First-principles data

When cesium carbide (CsC8) (P6/mmm) is calculated with PBEsol, the phonon-induced electrical resistivity parallel to the basal plane at 300 K is 11.40 μΩ cm, the phonon-limited electrical resistivity ρc at 300 K is 282.2 μΩ cm, the dimensionless electron–phonon coupling λel-ph is 0.432 and the electron mean free path λ (300 K) is 14.48 nm.

We ran r²SCAN on NbW5Ta2 (I4/mmm) and found that its phonon-induced electrical resistivity parallel to the basal plane at 300 K is 4.093 μΩ cm, its phonon-limited electrical resistivity ρc at 300 K is 4.071 μΩ cm, its dimensionless electron–phonon coupling λel-ph is 0.200 and its electron mean free path λ (300 K) is 22.26 nm.

We ran PBEsol on lanthanum magnesium silicide (LaMg2Si2) (I4/mmm) and found that its phonon-induced electrical resistivity parallel to the basal plane at 300 K is 30.69 μΩ cm, its phonon-limited electrical resistivity ρc at 300 K is 9.714 μΩ cm, its dimensionless electron–phonon coupling λel-ph is 0.359 and its electron mean free path λ (300 K) is 8.426 nm.

We ran PBEsol on CaAl4 intermetallic (I4/mmm) and found that its phonon-induced electrical resistivity parallel to the basal plane at 300 K is 18.37 μΩ cm, its phonon-limited electrical resistivity ρc at 300 K is 37.44 μΩ cm, its dimensionless electron–phonon coupling λel-ph is 0.419 and its electron mean free path λ (300 K) is 8.227 nm.

When LaCo2B2 (I4/mmm) is calculated with PBEsol, the phonon-induced electrical resistivity parallel to the basal plane at 300 K is 24.96 μΩ cm, the phonon-limited electrical resistivity ρc at 300 K is 15.32 μΩ cm, the dimensionless electron–phonon coupling λel-ph is 0.322 and the electron mean free path λ (300 K) is 7.231 nm. Measurements on it find a resistivity of 70 μΩ cm (polycrystal, 300 K, DC four-probe).

When Mo2Rh (I4/mmm) is calculated with r²SCAN, the phonon-induced electrical resistivity parallel to the basal plane at 300 K is 8.532 μΩ cm, the phonon-limited electrical resistivity ρc at 300 K is 11.71 μΩ cm, the dimensionless electron–phonon coupling λel-ph is 0.351 and the electron mean free path λ (300 K) is 11.09 nm.

We ran r²SCAN on SrMgTaPt2 intermetallic (I-4m2) and found that its phonon-induced electrical resistivity parallel to the basal plane at 300 K is 148.5 μΩ cm, its phonon-limited electrical resistivity ρc at 300 K is 201.9 μΩ cm, its dimensionless electron–phonon coupling λel-ph is 1.192 and its electron mean free path λ (300 K) is 1.629 nm.

When scandium aluminum germanide (Sc2Al3Ge) (R-3m) is calculated with r²SCAN, the phonon-induced electrical resistivity parallel to the basal plane at 300 K is 16.31 μΩ cm, the phonon-limited electrical resistivity ρc at 300 K is 18.99 μΩ cm, the dimensionless electron–phonon coupling λel-ph is 0.153 and the electron mean free path λ (300 K) is 14.12 nm.

When Ag3Al intermetallic (P6_3/mmc) is calculated with PBEsol, the phonon-induced electrical resistivity parallel to the basal plane at 300 K is 7.034 μΩ cm, the phonon-limited electrical resistivity ρc at 300 K is 5.107 μΩ cm, the dimensionless electron–phonon coupling λel-ph is 0.339 and the electron mean free path λ (300 K) is 15.90 nm. When Ag3Al (P4332) is measured, the resistivity is 36.4 μΩ cm (298 K).

When LaNiCuSi2 (I-4m2) is calculated with r²SCAN, the phonon-induced electrical resistivity parallel to the basal plane at 300 K is 17.31 μΩ cm, the phonon-limited electrical resistivity ρc at 300 K is 10.70 μΩ cm, the dimensionless electron–phonon coupling λel-ph is 0.327 and the electron mean free path λ (300 K) is 9.077 nm.

We ran r²SCAN on MgAuCu2 intermetallic (I4/mmm) and found that its phonon-induced electrical resistivity parallel to the basal plane at 300 K is 4.416 μΩ cm, its phonon-limited electrical resistivity ρc at 300 K is 3.804 μΩ cm, its dimensionless electron–phonon coupling λel-ph is 0.236 and its electron mean free path λ (300 K) is 20.76 nm.

We ran r²SCAN on NbAsP (P4/nmm) (on the lattice of HfAsP) and found that its phonon-induced electrical resistivity parallel to the basal plane at 300 K is 44.46 μΩ cm, its phonon-limited electrical resistivity ρc at 300 K is 117.5 μΩ cm, its dimensionless electron–phonon coupling λel-ph is 0.841 and its electron mean free path λ (300 K) is 2.781 nm.